First-principles data

Crystal	Space group	System	Theory	Result	measured
C54-TiSi₂	-	(001) plane strained biaxially by +2%, remaining dimensions unchanged	MACE-MPA-0 (machine-learned potential)	strain energy Es 10.16 meV per atom; avg. in-plane stress (+ = tension) 5.735 GPa	-
Al2 C2 Ca1	P3̄m1, #164	-	DFT (PBEsol)	effective mass of electrons 0.38 m₀	-
As2 Ba1 Mg2	C2/m, #12	-	DFT (LDA)	volume per atom 26 Å^3/atom	-
TiSiC2	P-4m2	+1% biaxial strain in the (110) plane	rSCAN	volume per atom 12 Å^3/atom	-
As1 B2 N1	P4̄m2, #115	-1% (100) biaxial strain	revTPSS	volume per atom 9 Å^3/atom	-
TiAgGa2	P4/mmm	-	DFT (PBEsol)	intrinsic resistivity at 300 K 15 uOhm cm	-
cubic perovskite CsCaF3	Pm-3m	-	DFT (PBE)	Hill-averaged shear modulus GH 26.50 GPa; Hill-averaged Young's modulus 66.83 GPa; elastic stiffness coefficient c11 90.74 GPa; elastic stiffness coefficient c12 24.56 GPa; elastic stiffness coefficient c44 22.83 GPa	shear modulus = 30.6 GPa (Voigt average of measured elastic constants), C11 = 102 GPa, C12 = 25.3 GPa, C44 = 25.5 GPa
MgSiO3	R-3c	-	DFT (PBEsol)	static dielectric constant κ 20	MgSiO3 (enstatite, Pbca): static permittivity = 8.23